formula; space group; observed; theory; result
Ca12Be17O29; F-43m, No. 216; -; HSE06; calculated min. direct gap 5.05 eV
CaAs2; Pna21, No. 33; -; HSE06; calculated min. direct gap 1.63 eV
Al2GeSe; I-42d, No. 122; -; HSE06; "calculated min. direct gap 1.99 eV; calculated Eg (with SOC) 1.79 eV"
Ag2GaBSe4; P1, No. 1; -; HSE06; calculated min. direct gap 2.07 eV
Ba5Sb2O2; P4/mmm, No. 123; -; HSE06; calculated min. direct gap 0.87 eV
1T-ZrSe2; P-3m1, No. 164; smallest direct gap 1.61 eV, band gap 1.2 eV; HSE06; "calculated min. direct gap 1.74 eV; calculated Eg (with SOC) 0.61 eV"
LiSnF5; C2/c; -; HSE06; calculated min. direct gap 6.89 eV
InSiAs; Imm2, No. 44; -; HSE06; calculated min. direct gap 1.24 eV